With DFT-r2SCAN, we obtain for tetragonal SnZn2Ti (space group P4/mmm, No. 123) a resistivity from phonons at 300 K (in the basal plane) of 9.392 μΩ cm, a resistivity from phonons at 300 K (along c) of 10.67 μΩ cm, an electron-phonon coupling constant λ of 0.174 and an electrons' mean free path at 300 K of 16.79 nm.
With DFT-PBEsol, we obtain for rhombohedral Ti2CS (space group R3m, No. 160) (on the lattice of Hf2CS) (remark: doubtful) a resistivity from phonons at 300 K (in the basal plane) of 47.80 μΩ cm, a resistivity from phonons at 300 K (along c) of 96.37 μΩ cm, an electron-phonon coupling constant λ of 0.135 and an electrons' mean free path at 300 K of 9.696 nm. As measured, unstrained Ti2CS (MAX phase, P63/mmc) has a resistivity of 52 μΩ cm (300 K, residual resistivity ratio 2.3).
Calculations on Ga3NAs2 (space group P3m1) (at 6 GPa) with DFT-PBEsol (remark: doubtful) yield a resistivity from phonons at 300 K (in the basal plane) of 56.84 μΩ cm, a resistivity from phonons at 300 K (along c) of 133.4 μΩ cm, an electron-phonon coupling constant λ of 0.183 and an electrons' mean free path at 300 K of 11.94 nm.
With DFT-r2SCAN, we obtain for Sc4AgZn (space group P4/mmm) a resistivity from phonons at 300 K (in the basal plane) of 89.95 μΩ cm, a resistivity from phonons at 300 K (along c) of 109.9 μΩ cm, an electron-phonon coupling constant λ of 0.598 and an electrons' mean free path at 300 K of 1.960 nm.
Calculations on tetragonal TaSiP (space group P4/nmm, No. 129) (on the lattice of TaSiAs) with DFT-r2SCAN yield a resistivity from phonons at 300 K (in the basal plane) of 50.42 μΩ cm, a resistivity from phonons at 300 K (along c) of 75.88 μΩ cm, an electron-phonon coupling constant λ of 0.349 and an electrons' mean free path at 300 K of 6.406 nm.
With DFT-r2SCAN, we obtain for tetragonal Al3CuPd2 (space group P4/mmm, No. 123) a resistivity from phonons at 300 K (in the basal plane) of 7.585 μΩ cm, a resistivity from phonons at 300 K (along c) of 11.68 μΩ cm, an electron-phonon coupling constant λ of 0.373 and an electrons' mean free path at 300 K of 15.12 nm.
With DFT-r2SCAN, we obtain for ScPd5Sb (space group P4/mmm) (on the lattice of ScPd5As) a resistivity from phonons at 300 K (in the basal plane) of 15.38 μΩ cm, a resistivity from phonons at 300 K (along c) of 11.14 μΩ cm, an electron-phonon coupling constant λ of 0.126 and an electrons' mean free path at 300 K of 34.22 nm.
With DFT-r2SCAN, we obtain for Pd3Al2 (space group I4/mmm) a resistivity from phonons at 300 K (in the basal plane) of 5.953 μΩ cm, a resistivity from phonons at 300 K (along c) of 9.140 μΩ cm, an electron-phonon coupling constant λ of 0.291 and an electrons' mean free path at 300 K of 16.52 nm.
Calculations on tetragonal IrRuZrSi2 (space group I-4m2, No. 119) (on the lattice of ZrRuCoSi2) with DFT-PBEsol yield a resistivity from phonons at 300 K (in the basal plane) of 21.33 μΩ cm, a resistivity from phonons at 300 K (along c) of 10.44 μΩ cm, an electron-phonon coupling constant λ of 0.366 and an electrons' mean free path at 300 K of 7.298 nm.
Calculations on hexagonal AlMg3B8 (space group P6/mmm, No. 191) with DFT-r2SCAN yield a resistivity from phonons at 300 K (in the basal plane) of 4.786 μΩ cm, a resistivity from phonons at 300 K (along c) of 8.280 μΩ cm, an electron-phonon coupling constant λ of 0.507 and an electrons' mean free path at 300 K of 28.30 nm.
Calculations on Au (space group Fm-3m) (+3% uniaxial strain along [001]) with DFT-r2SCAN yield a resistivity from phonons at 300 K (in the basal plane) of 2.924 μΩ cm, a resistivity from phonons at 300 K (along c) of 3.037 μΩ cm, an electron-phonon coupling constant λ of 0.217 and an electrons' mean free path at 300 K of 29.87 nm. When unstrained Au (Fm-3m) is measured, the resistivity is 2.3 μΩ cm (298 K), the resistivity is 2.2 μΩ cm (bulk value) and the electron–phonon coupling constant is 0.13 (femtosecond pump-probe reflectivity).
Calculations on trigonal Zr2O (space group P-3m1, No. 164) with DFT-r2SCAN yield a resistivity from phonons at 300 K (in the basal plane) of 36.57 μΩ cm, a resistivity from phonons at 300 K (along c) of 14.29 μΩ cm, an electron-phonon coupling constant λ of 0.359 and an electrons' mean free path at 300 K of 7.297 nm.
Calculations on hexagonal Cu5W (space group P-62m, No. 189) with DFT-r2SCAN yield a resistivity from phonons at 300 K (in the basal plane) of 23.78 μΩ cm, a resistivity from phonons at 300 K (along c) of 31.20 μΩ cm, an electron-phonon coupling constant λ of 0.196 and an electrons' mean free path at 300 K of 8.695 nm.
Calculations on hexagonal MoNbCN (space group P-6m2, No. 187) with DFT-r2SCAN yield a resistivity from phonons at 300 K (in the basal plane) of 58.93 μΩ cm, a resistivity from phonons at 300 K (along c) of 133.6 μΩ cm, an electron-phonon coupling constant λ of 0.639 and an electrons' mean free path at 300 K of 2.964 nm.
With DFT-r2SCAN, we obtain for tetragonal GaAgTi (space group P4/nmm, No. 129) a resistivity from phonons at 300 K (in the basal plane) of 54.95 μΩ cm, a resistivity from phonons at 300 K (along c) of 87.89 μΩ cm, an electron-phonon coupling constant λ of 0.773 and an electrons' mean free path at 300 K of 2.942 nm.
Calculations on TaV2Mo5 (space group I4/mmm) with DFT-r2SCAN yield a resistivity from phonons at 300 K (in the basal plane) of 5.155 μΩ cm, a resistivity from phonons at 300 K (along c) of 5.244 μΩ cm, an electron-phonon coupling constant λ of 0.260 and an electrons' mean free path at 300 K of 15.70 nm.
Calculations on hexagonal Al3Cu3Pt2 (space group P-62m, No. 189) (on the lattice of Ni2Cu3Al3) with DFT-r2SCAN yield a resistivity from phonons at 300 K (in the basal plane) of 8.800 μΩ cm, a resistivity from phonons at 300 K (along c) of 11.29 μΩ cm, an electron-phonon coupling constant λ of 0.285 and an electrons' mean free path at 300 K of 15.09 nm.
With DFT-r2SCAN, we obtain for Ti2AlC (space group R-3m) a resistivity from phonons at 300 K (in the basal plane) of 10.64 μΩ cm, a resistivity from phonons at 300 K (along c) of 51.18 μΩ cm, an electron-phonon coupling constant λ of 0.190 and an electrons' mean free path at 300 K of 12.88 nm. Experiment gives Ti2AlC (MAX phase) a resistivity of 36 μΩ cm (300 K, residual resistivity ratio 4.9). Experiment gives Ti2AlC (P63/mmc) a resistivity of 36 μΩ cm (295 K).
Calculations on tetragonal V2BaP2 (space group I4/mmm, No. 139) with DFT-r2SCAN yield a resistivity from phonons at 300 K (in the basal plane) of 35.88 μΩ cm, a resistivity from phonons at 300 K (along c) of 138.5 μΩ cm, an electron-phonon coupling constant λ of 0.547 and an electrons' mean free path at 300 K of 4.051 nm.
With DFT-PBEsol, we obtain for hexagonal Sn2Al3CoSc3 (space group P-62m, No. 189) (on the lattice of Sc3CoAl3Ge2) a resistivity from phonons at 300 K (in the basal plane) of 23.42 μΩ cm, a resistivity from phonons at 300 K (along c) of 22.70 μΩ cm, an electron-phonon coupling constant λ of 0.172 and an electrons' mean free path at 300 K of 11.17 nm.
Calculations on tetragonal GaAuCa4 (space group P4/mmm, No. 123) with DFT-r2SCAN yield a resistivity from phonons at 300 K (in the basal plane) of 24.44 μΩ cm, a resistivity from phonons at 300 K (along c) of 21.37 μΩ cm, an electron-phonon coupling constant λ of 0.356 and an electrons' mean free path at 300 K of 10.77 nm.
Calculations on AgCuAl4 (space group R-3m) with DFT-r2SCAN yield a resistivity from phonons at 300 K (in the basal plane) of 5.901 μΩ cm, a resistivity from phonons at 300 K (along c) of 6.415 μΩ cm, an electron-phonon coupling constant λ of 0.335 and an electrons' mean free path at 300 K of 17.73 nm.
With DFT-PBEsol, we obtain for Ti3In (space group P4/mmm) a resistivity from phonons at 300 K (in the basal plane) of 32.22 μΩ cm, a resistivity from phonons at 300 K (along c) of 47.90 μΩ cm, an electron-phonon coupling constant λ of 0.450 and an electrons' mean free path at 300 K of 3.746 nm.
With DFT-r2SCAN, we obtain for hexagonal WB4 (space group P63/mmc, No. 194) a resistivity from phonons at 300 K (in the basal plane) of 29.73 μΩ cm, a resistivity from phonons at 300 K (along c) of 6.232 μΩ cm, an electron-phonon coupling constant λ of 0.203 and an electrons' mean free path at 300 K of 28.02 nm.